DFT results

Compound	Space group	Functional	Volume per atom [Å^3/atom]	expt.
LiLaH3	Pm-3m	PBE	10.8	-
Sr4Fe4O11	I4/mmm, #139	r²SCAN+U	12.2	Sr4Fe4O11 (Cmmm): volume 12.17 Å³/atom (diffraction)
Cs2Ti2BeAs4	P4_2/mcm, #132	r²SCAN+rVV10	27.6	-
CaCuN	P4/mmm, #123	r2SCAN	15.3	-
Cu2ZnTcO6	P-1, #2	r²SCAN+rVV10	11.2	-
TlBF4	I41/amd	r²SCAN+rVV10	14.5	TlBF4 (Pnma): volume 16.17 Å³/atom (diffraction)
Mn2ReCl7	C2, #5	r²SCAN+rVV10	21.9	-
Ba2Fe5O8(BO3)	P3, #143	r2SCAN	13.1	-